{"compound": "Y2Pt2Te5", "space_group": "P21/m", "method": "r2SCAN+rVV10", "calculated electronic band gap [eV]": 0.00}
{"compound": "triclinic ZnMo2O6", "space_group": "P1", "method": "HSE06", "calculated electronic band gap [eV]": 1.67}
{"compound": "tetragonal iridium monoboride", "space_group": "I41md", "method": "r²SCAN", "calculated electronic band gap [eV]": 0.00}
{"compound": "orthorhombic CsK6NaGe4Si4", "space_group": "Pbca", "method": "HSE06", "calculated electronic band gap [eV]": 2.20}
{"compound": "MgZrSe3", "space_group": "Fddd", "method": "r2SCAN+rVV10", "calculated electronic band gap [eV]": 1.11}
{"compound": "monoclinic Y2Mn2O5", "space_group": "C2/m", "method": "r2SCAN+U", "calculated electronic band gap [eV]": 1.81}
{"compound": "monoclinic Ba2SnO3", "space_group": "P21/c", "method": "r²SCAN", "calculated electronic band gap [eV]": 2.56}
{"compound": "NaCl-type barium selenide", "method": "HSE06", "calculated electronic band gap [eV]": 2.81, "expt.": "band gap = 3.6 eV"}